Simulation summary

Compound & Space group & System & experiment & Theory & Result \\
\hline
cubic perovskite SrSnO$_3$ & - & - & - & PBE & isotropic Poisson ratio (VRH) 0.243; longitudinal sound speed in the polycrystalline material 6.558 km s⁻¹; transverse wave speed c$_T$ in a polycrystalline solid 3.819 km s⁻¹; θ$_D$ from the mean sound velocity 525.9 K \\
Si-I & - & - & Poisson's ratio 0.27 (298 K), Vickers hardness 12 GPa, longitudinal speed of sound 9 km/s (293 K), transverse speed of sound 5.34 km/s, Debye temperature 625 K (approximate value) & PBEsol & isotropic Poisson ratio (VRH) 0.231; empirical Vickers hardness estimate 9.304 GPa; longitudinal sound speed in the polycrystalline material 8.696 km s⁻¹; transverse wave speed c$_T$ in a polycrystalline solid 5.145 km s⁻¹; θ$_D$ from the mean sound velocity 624.7 K \\
cubic ScLaO$_3$ & - & in the unit cell of ScInO$_3$ & - & PBEsol & isotropic Poisson ratio (VRH) 0.268; longitudinal sound speed in the polycrystalline material 7.261 km s⁻¹; transverse wave speed c$_T$ in a polycrystalline solid 4.088 km s⁻¹; θ$_D$ from the mean sound velocity 577.3 K \\
rock-salt ScN & Fm-3m & - & Debye temperature 721 K & PBEsol & isotropic Poisson ratio (VRH) 0.189; longitudinal sound speed in the polycrystalline material 10.02 km s⁻¹; transverse wave speed c$_T$ in a polycrystalline solid 6.202 km s⁻¹; θ$_D$ from the mean sound velocity 912.2 K \\
magnesium gallium arsenide (Mg$_3$GaAs) & Pm$\bar{3}$m & - & - & PBE & isotropic Poisson ratio (VRH) 0.327; longitudinal sound speed in the polycrystalline material 4.260 km s⁻¹; transverse wave speed c$_T$ in a polycrystalline solid 2.162 km s⁻¹; θ$_D$ from the mean sound velocity 244.4 K \\